Simulation summary

Fe5Pt4Co in P4/mmm by DFT-LDA => calculated band gap 0.00 eV
Mo4CrMn3 in P4/mmm by PET-OMat-S (machine-learned potential) => bulk modulus 205 GPa
Sn3Si3C8 in R3m, at 4.5 GPa by GAM => density of states within about 0.4 eV of the Fermi level 0.035 states/eV per atom
In2Sc3AlN6 in Pm by HSE06 hybrid DFT => calculated band gap 2.41 eV
Ti2PtSiGe in Immm by r2SCAN meta-GGA => volume 15.2 Å³ per atom
IrCu6 in R-3m by BEEF-vdW => density of states within about 0.2 eV of the Fermi level 0.405 states/eV per atom
C5H13Cl3N2Zn in P21, at a pressure of 4 GPa by HSE06+D3 => lattice constant a 6.356 Å, lattice constant b 7.654 Å, lattice constant c 9.343 Å, density 2.059 g/cm³, mean distance to the nearest neighbour 1.241 Å, shortest distance from N to its first shell of neighbours 1.021 Å; vs lab value: C5H13Cl3N2Zn (P21): a = 7.038, b = 8.117, c = 9.754 Å (293 K, X-ray diffraction, on the paper's own axes)
A15 Fe in Pm-3n by r2SCAN meta-GGA => magnetic moment 2.68 μB per atom; vs lab value: Fe (Im-3m): saturation moment per atom 2.216 μB (near 0 K)
Cs2LiNF6 in Fm-3m, at a pressure of 6 GPa by r2SCAN meta-GGA => electron effective mass 1.87 electron masses
GeNH6F in R3m by r2SCAN+D3(BJ) (remark: doubtful) => hole mass (harmonic mean over directions) 2.150 m_e
BaYNaSe3 in Cmcm by DFT (PBEsol) => hole mass (harmonic mean over directions) 0.472 m_e
CaMgGe in P-62m, +1.6% [0001] uniaxial strain by DFT (PBEsol) => energy relative to the unstrained cell 1.566 meV/atom, uniaxial stress, positive in tension 1.451 GPa
CrIr3Rh2 in Amm2 by MACE-MPA-0 (machine-learned potential) => formation energy -0.08 eV per atom
Y3PdNiCuSi3 in P-6, -1.2% isotropic strain within the (0001) plane by HSE06 hybrid DFT => volume 17.4 Å³ per atom
cubic CoO in Fm-3m, +1.6% isotropic strain within the (110) plane by DFT (PBEsol) (remark: not the ground state) => magnetic moment 1.33 μB per atom
Na2TeO4 in Cmcm by HSE06@PBE => calculated smallest direct gap 4.074 eV
Mg5HgS4Se2 in P3m1, (11-20) plane strained biaxially by -4.5%, remaining dimensions unchanged by HSE06 hybrid DFT => mean distance to the nearest neighbour 2.407 Å, shortest distance from Hg to its first shell of neighbours 2.479 Å, longest distance from Hg to its first shell of neighbours 2.604 Å
Rh6NiCu in C2/m by MACE-MPA-0 (machine-learned potential) => lowest optical phonon at the zone centre (negative if imaginary) 103.0 cm⁻¹
Heusler TaCo2Al, +1% isotropic strain within the (110) plane by OFR2 => density of states within about 0.2 eV of the Fermi level 0.230 states/eV per atom, mean Fermi velocity 4.354 10⁵ m/s, spin polarisation near the Fermi level 99.96 %, largest spin moment on one atom 1.055 μB, energy relative to the unstrained cell 2.936 meV/atom, mean in-plane stress, positive in tension 4.160 GPa; vs lab value: unstrained TaCo2Al (Fm-3m): ordered moment 0.75 μB (for Co)
MgSrO4 in C2/m, at a pressure of 12 GPa by HSE06 hybrid DFT => lattice constant a 5.744 Å, lattice constant b 4.657 Å, lattice constant c 4.901 Å, density 4.485 g/cm³, mean distance to the nearest neighbour 1.695 Å, mean distance from the Mg site to its 10 nearest neighbours 2.404 Å
Ga3AlN3P in R3m by DFT (PBEsol) (remark: doubtful: the gap is so narrow that the bands may be inverted) => hole mass (harmonic mean over directions) 0.350 m_e
Li2O in Pnma by HSE06+BSE => binding energy of the lowest direct exciton 0.953 eV, energy of the lowest bright exciton 6.589 eV, refractive index at 589 nm with excitons 1.807; vs lab value: Li2O (Fm-3m): refractive index 1.644 (at 589 nm, handbook value)
BaLuAgS2Te in Cmcm by DFT (PBEsol) => calculated band gap 0.62 eV
α-B2O3 by DFT (PBEsol) => formation energy -2.45 eV per atom; vs lab value: formation enthalpy -2.6383 eV/atom (hexagonal, 298 K)
Hf3Co2Ga3 in P-62m by r2SCAN meta-GGA => formation energy -0.49 eV per atom
BeCd3Se2Te2 in Pmm2 by DFT (PBEsol) => density 5.650 g/cm³, mean distance to the nearest neighbour 2.582 Å, lattice constant a 4.226 Å, lattice constant b 4.270 Å, lattice constant c 12.37 Å, mean distance from the Cd site to its 4 nearest neighbours 2.705 Å
CrCu5 in C2/m by SevenNet-0 (machine-learned potential) => elastic Debye temperature 302.9 K
HfMo2 in Fd-3m by HISS => calculated band gap 0.00 eV; vs lab value: HfMo2 (hP24 (Ni2Mn type), P63/mmc): band gap 0 eV (a metal, no gap)
Ni5In2Bi in I4/mmm by SCAN => calculated band gap 0.00 eV
SiO2 in P6322 by r2SCAN+rVV10 => hole mass (harmonic mean over directions) 1.688 m_e
Sn2InN in R3m by DFT (PBEsol) => formation energy 0.18 eV per atom
Cr2MoVN4 in P-6m2 by r2SCAN+rVV10 => density of states within about 0.2 eV of the Fermi level 0.461 states/eV per atom